DFT results

Experiment gives CO2 (alpha-CO2 (cubic), Pa-3) a highest zone-centre phonon of 2344 cm⁻¹ (film, 65 K, infrared transmission spectroscopy). HSE06+D3 predicts that orthorhombic carbon dioxide (CO₂) (space group Pbcn) (remark: without LO-TO splitting) has a maximum zone-center phonon frequency (no LO-TO splitting) of 2460 cm^-1.
HSE06 predicts that monoclinic SnTe₄V₂ (space group C2/m) has a calculated E_gap of 0.00 eV.
v2-sregTM predicts that Mn5Si2Al (space group I4/mmm) (on the lattice of Mn5Ga2Al) has a net magnetic moment μ of 1.04 μB/atom.
HSE06 gives hexagonal BaGe₃O₄ (space group P-62c) (+2.4% equibiaxial strain in (10-10), other strain components zero) a calculated minimum direct energy gap of 3.203 eV.
r2SCAN predicts that orthorhombic NbO₇Y₃ (space group Pnma) has a static dielectric constant κ of 24.8.
PBEsol gives hexagonal Al₆AuCuLa₆Si₄ (space group P-62m) ((0001)-plane biaxial strain: +1.5%) an atomic volume of 22.0 Å³/atom.
r²SCAN+D3(BJ) gives triclinic C₂₀H₁₀N₄S₂ (space group P-1) a harmonic mean of the directional hole effective masses of 5.715 m₀.
HSE06 predicts that orthorhombic Ga₂MnO₈Sb (space group Cmmm) (at 5 gigapascals) has a largest single-site spin moment (m_max) of 2.619 μB.